We ran DFT-PBEsol on rhombohedral TlSiP in R3m and found that its calculated band gap is 0.0 eV. When D019 GaFe3 (-1% (0001) biaxial strain) is calculated with DFT-PBEsol, the calculated band gap is 0.0 eV. When monoclinic Al4Pd2CaSrSi2 in C2 (-1.2% (100) biaxial strain) is calculated with HSE03+SOC, the calculated band gap is 0.0 eV. When rhombohedral ZnGeS3 in R-3 is calculated with N12-SX, the calculated band gap is 2.1 eV. We ran DFT-HSE06 on monoclinic Sn4In3 in C2/m and found that its calculated band gap is 0.0 eV. When trigonal PtSn2VSe8 in P3m1 (uniaxial [0001] strain of -0.8%) is calculated with DFT-HSE06, the calculated band gap is 0.0 eV. We ran PBEsol+SOC on tetragonal Fe2RuV in P4/mmm and found that its calculated band gap is 0.0 eV. When FeSi-type AlPt (+1.5% strain along [110], no Poisson relaxation) is calculated with DFT-HSE06, the calculated band gap is 0.0 eV. Experiment gives unstrained AlPt (cubic chiral B20 (FeSi type), P213) a band gap of 0 eV (metallic, no gap). When monoclinic PbAs in C2/m is calculated with r2SCAN-L, the calculated band gap is 0.0 eV. We ran PBE0@PBE on tetragonal LiRbSe in P4/nmm (uniaxial [100] strain of +2.4%) and found that its calculated band gap is 4.1 eV. We ran DFT-PBEsol on tetragonal Al2PdRhFe2Zr2 in P-4m2 (in the Ti2Fe2RhPdAl2 lattice) and found that its calculated band gap is 0.0 eV. When Pd8TeSe in C2 (-1% biaxial strain in the (001) plane) is calculated with PBEsol+DMFT, the calculated band gap is 0.0 eV.